Simulation summary

Calculations on orthorhombic Al1 Ir3 Ta1 in #63 with HSE06 yield a mean atomic volume of 14.8 A^3/atom.
Calculations on monoclinic Al3 C2 N1 Ti6 in #8 with PBEsol yield a mean atomic volume of 13.4 A^3/atom.
Calculations on triclinic ordered SnS₁.₅Se₀.₅ in #2 (+1.6% (100) biaxial strain) with rVV10 yield a mean atomic volume of 25.4 A^3/atom.
With LDA, we obtain for tetragonal ordered Mg₀.₅Cd₀.₅O in #122 a mean atomic volume of 13.3 A^3/atom.
With r2SCAN, we obtain for cubic Nb1 Rh4 Sc1 in #216 a mean atomic volume of 15.8 A^3/atom.
Calculations on L12 TiPd₃ (+1% (001) biaxial strain) with MEAM (force field) yield a mean atomic volume of 15.0 A^3/atom. When unstrained TiPd3 (Pm-3m) is measured, the volume is 13.94 Å³/atom (diffraction).
Calculations on NaYAs2O7 in C2 with SevenNet-l3i5 (machine-learned potential) yield a mean atomic volume of 15.1 A^3/atom.
With PBEsol, we obtain for orthorhombic Ag2 Y1 Zr1 in #38 a mean atomic volume of 21.2 A^3/atom.
With rev-vdW-DF2, we obtain for trigonal B1 Ga1 N1 P1 in #156 (-4.5% (10-10) biaxial strain) a mean atomic volume of 11.0 A^3/atom.
With MS-PBEl, we obtain for tetragonal ordered In₀.₆Al₀.₄Sb in #119 a mean atomic volume of 33.2 A^3/atom.
Calculations on rhombohedral Bi2 S3 Sb2 Se3 in #160 with rVV10 yield a mean atomic volume of 27.5 A^3/atom.
With GFN1-xTB (tight binding), we obtain for MgTi2O4 in Cmcm a mean atomic volume of 8.8 A^3/atom.
With r²SCAN+D3(BJ), we obtain for VTe2 in P-3m1 a mean atomic volume of 25.6 A^3/atom. In the lab, VTe2 (C2/m) shows a volume of 24.47 Å³/atom (diffraction).
Calculations on hexagonal Cu1 Hf4 N2 S1 in #187 with optB88-vdW yield a mean atomic volume of 14.7 A^3/atom.
With HSE12, we obtain for Rh3PtAl4 in Pmmm (at 6 GPa) a mean atomic volume of 13.0 A^3/atom.
With BLYP, we obtain for cubic B1 La1 Rh3 in #221 a mean atomic volume of 16.6 A^3/atom. Experimentally, it has a volume of 15.42 Å³/atom (diffraction).